First-principles data

Formula; Symmetry; System; Functional; Remark; Result; experiment
trigonal Ga2NP; P3m1, No. 156; (0001) biaxial strain, ε = +2%; PBE; -; "density of states within about 0.2 eV of the Fermi level 0.078 states/eV per atom; energy relative to the unstrained cell 8.249 meV/atom; mean in-plane stress, positive in tension 3.940 GPa"; -
tetragonal Ca2FeMoBi4; P-4m2, No. 115; at 1.5 GPa; PBEsol; -; net moment 0.30 μB/atom; -
tetragonal B3P2As; I-4m2, No. 119; ε_[100] = +1%, uniaxial; PBEsol; -; "hole mass (harmonic mean over directions) 0.265 m_e; energy relative to the unstrained cell 1.291 meV/atom; uniaxial stress, positive in tension 3.458 GPa"; -
tetragonal Ag2Se (silver selenide); I4/mmm, No. 139; -; r2SCAN; -; volume 21.8 Å³/atom; Ag2Se (P212121): volume 19.80 Å³/atom (diffraction)
monoclinic ZnGa6SiN8; Pm, No. 6; -; PBEsol; -; volume 11.1 Å³/atom; -
hexagonal Pd2RuIrGe2; P-6m2, No. 187; -; SevenNet-l3i5 (machine-learned potential); -; energy of formation -0.19 eV/atom; -
orthorhombic Al3PAs2; Imm2, No. 44; -; WC; -; volume 22.1 Å³/atom; -
orthorhombic Pb2SbNbO6; Amm2, No. 38; -; AM05; doubtful; mean electron mass 0.56 m_e; -
tetragonal Ti2CoAl3; P4mm, No. 99; at 5 GPa; WC; -; volume 14.1 Å³/atom; -
BiOBr; -; sheet; LDA; -; electron affinity 5.41 eV; -
tetragonal PrLiOS; P4/nmm, No. 129; -; CHGNet 0.3.0 (machine-learned potential); without LO-TO splitting; top optical phonon 417 cm-1; -
CuAu-ordered GaAlN2; P-4m2; -; LDA; -; volume 10.9 Å³/atom; -